DFT results

Task: estimate the r²SCAN result for In5Sb3As2 (C2).
Answer: ΔH_f -0.29 eV/atom

Q: What does r²SCAN give for CuAg (P4/mmm) (uniaxially strained by -1.5% along [110])?
A: The unit cell dimension a is 2.763 angstrom, the unit cell dimension c is 3.772 angstrom, the calculated density is 9.885 g/cc, the mean NN distance is 2.700 angstrom, the shortest bond length from Ag to its first coordination sphere is 2.700 angstrom and the longest Ag bond length in the first coordination shell is 2.763 angstrom.
When unstrained CuAg (amorphous) is measured, the density is 9.75 g/cm³ (metallic glass).

Q: What does vdW-DF give for ZnCu2GeTe4 (I-4) (uniaxially strained by +0.5% along [001])?
A: The volume per atom is 30.9 Å³ per atom.

Q: What does r²SCAN give for Al3Ga5P8 (Amm2) (remark: doubtful)?
A: The electron effective mass m* is 0.37 m₀.

Q: What does r²SCAN give for GaNiPdTi (F-43m)?
A: The compression modulus is 177 GPa.

Task: estimate the HSE result for Ga5AlB2N8 (P3m1) (at 3 GPa).
Answer: theoretical direct band gap 4.070 eV and directional harmonic mean hole mass ⟨1/m_h*⟩⁻¹ 0.663 m₀

Task: estimate the HSE06+D3 result for Zr2Hf2S7Se (P3m1) (uniaxial ε_[0001] = +2%, ε_⊥ = 0).
Answer: mean NN distance 2.556 angstrom, shortest bond length from Zr to its first coordination sphere 2.542 angstrom and longest Zr bond length in the first coordination shell 2.673 angstrom

Task: estimate the SevenNet-0 (machine-learned potential) result for Pb7STe6 (C2/m) (-0.5% biaxial strain in the (001) plane).
Answer: elastic strain energy 0.365 meV per atom and ⟨σ_∥⟩ (tension positive) -0.342 GPa

Q: What does GGA-PBEsol give for Li4Sc2Al2Se3S5 (P1)?
A: The electron effective mass m* is 1.06 m₀.

Q: What does BEEF-vdW give for Sc2Co3Sn2 (R3m) (on the lattice of Ti2Co3Sn2)?
A: The D(E) averaged from about 0.2 eV below to about 0.2 eV above E_F is 0.652 states/eV per atom.

Q: What does HSE give for TiRuSi (Pnma) (-4.5% biaxial strain in the (001) plane)?
A: The volume per atom is 13.7 Å³ per atom.
Experiment gives unstrained TiRuSi (Ima2) a volume of 14.16 Å³/atom (diffraction).

Q: What does LDA give for InGa5P4Sb2 (Pmm2) (remark: doubtful: it includes the strain energy of another functional's geometry)?
A: The ΔH_f is -0.24 eV/atom.

Task: estimate the r²SCAN result for Al5Cu4Ru (C2/m).
Answer: calculated density 5.827 g/cc, mean NN distance 2.462 angstrom, unit cell dimension a 12.08 angstrom, unit-cell edge length b 4.038 angstrom, unit cell dimension c 6.798 angstrom and conventional-cell β 122.6 deg

Task: estimate the GGA-PBEsol result for CrPt9Cu2 (P4/mmm).
Answer: ΔH_f -0.15 eV/atom

Q: What does r2SCAN+rVV10 give for Ta3WS6 (R3)?
A: The D(E) averaged from about 0.2 eV below to about 0.2 eV above E_F is 0.549 states/eV per atom.

Task: estimate the r²SCAN result for AlCu2Ag2 (Imm2) (uniaxially strained by -2% along [100]).
Answer: D(E) averaged from about 0.2 eV below to about 0.2 eV above E_F 0.259 states/eV per atom and uniaxial stress (+ tensile, − compressive) -0.987 GPa

Task: estimate the HSE result for CoRh2Nb (P4/mmm).
Answer: C13 198.1 GPa, C33 455.0 GPa, C44 187.2 GPa, polycrystalline Poisson's ratio ν (Hill average) 0.256, isotropic aggregate V_P 6.661 km/s and isotropic aggregate V_S 3.814 km/s

Task: estimate the GGA-PBEsol result for AlSc3Cu2O8 (R-3m).
Answer: theoretical band gap E_g 0.00 eV

Q: What does GGA-PBEsol give for VMn3Ag3S8 (R-3m)?
A: The unit cell dimension a is 6.762 angstrom, the unit cell dimension c is 19.24 angstrom, the calculated density is 5.204 g/cc, the mean NN distance is 2.434 angstrom, the shortest bond length from V to its first coordination sphere is 2.376 angstrom and the longest V bond length in the first coordination shell is 2.376 angstrom.

Q: What does SevenNet-0 (machine-learned potential) give for Cd2Pb3Se5 (R-3m)?
A: The ΔH_f is -0.53 eV/atom.

Task: estimate the GGA-PBEsol result for Al4Rh3Pt (Im-3m) (lattice parameters set to PtNi3Al4 values).
Answer: D(E) averaged from about 0.2 eV below to about 0.2 eV above E_F 0.493 states/eV per atom, C11 248.4 GPa, C12 309.2 GPa and C44 148.4 GPa

Q: What does GGA-PBEsol give for Rb4O8ICl3 (Imm2) (uniaxially strained by -2% along [010])?
A: The volume per atom is 20.0 Å³ per atom.

Task: estimate the HSE result for Na2CaGe (Fm-3m).
Answer: volume per atom 24.2 Å³ per atom

Q: What does LDA give for KOsF6 (potassium hexafluoroosmate(V)) (R-3)?
A: The total magnetic moment per atom is 0.38 μB per atom.